DFT-PBEsol gives Ba4ZnIn [P4/mmm] (on the lattice of Sr4ZnIn) a computed band-gap energy of 0.00 eV.
hybrid DFT (HSE06) predicts that monoclinic zinc vanadium oxide ZnV2O6 [C2] ([010], [001] shear strain component = +1.8%) has a computed band-gap energy of 4.11 eV. As measured, unstrained ZnV2O6 (C2/m) has a band gap of 2.09 eV (powder, diffuse reflectance).
hybrid DFT (HSE06) predicts that CuAu-ordered CuAlSe2 has a computed band-gap energy of 1.92 eV. Experiment gives CuAlSe2 (I-42d) a band gap of 2.67 eV (direct).
DFT (LDA) gives monoclinic rubidium lithium zinc sulfide RbLiZnS2 [C2/c] a computed band-gap energy of 2.76 eV.
DFT (LDA) gives tetragonal Ti2VBi intermetallic [P4/mmm] a computed band-gap energy of 0.00 eV.
HSEsol gives ZrCu2Zn [Fm-3m] a computed band-gap energy of 0.00 eV.
WC gives tetragonal sodium gold chloride NaAu2Cl3 [I4/mmm] (at the lattice parameters of NaAg2Cl3) a computed band-gap energy of 0.00 eV.
HSEsol gives rhombohedral Gd6TeO12 [R-3] a computed band-gap energy of 4.41 eV.
hybrid DFT (HSE06) predicts that tetragonal HfPtAgCu intermetallic [I-4m2] (at the lattice parameters of HfPtPdCu) has a computed band-gap energy of 0.00 eV.
SCAN+rVV10 predicts that chalcopyrite CdGeP2 (under biaxial strain of -1% in the (001) plane) has a computed band-gap energy of 1.26 eV. As measured, unstrained CdGeP2 (I-42d) has a band gap of 1.8 eV.
r2SCAN+rVV10 gives orthorhombic strontium aluminum oxide SrAl2O4 [Ama2] a computed band-gap energy of 4.43 eV. Experiment gives SrAl2O4 (P21) a band gap of 6.5 eV.
r2SCANh predicts that orthorhombic strontium scandium oxide SrSc2O4 [Cmcm] has a computed band-gap energy of 4.21 eV.
SCAN0 gives rhombohedral lanthanum sodium sulfide LaNaS2 [R3m] (at the lattice parameters of LaInS2) a computed band-gap energy of 4.61 eV.
hybrid DFT (HSE06) gives orthorhombic Sc4NS3 [Cmmm] a computed band-gap energy of 0.00 eV.
hybrid DFT (HSE06) gives cubic Al2RuCu intermetallic [Fm-3m] (at the lattice parameters of Ti2RuCu) a computed band-gap energy of 0.00 eV.
DFT (r2SCAN) gives KSrRhH6 [F-43m] (+2% biaxial strain in the (110) plane) a computed band-gap energy of 3.33 eV.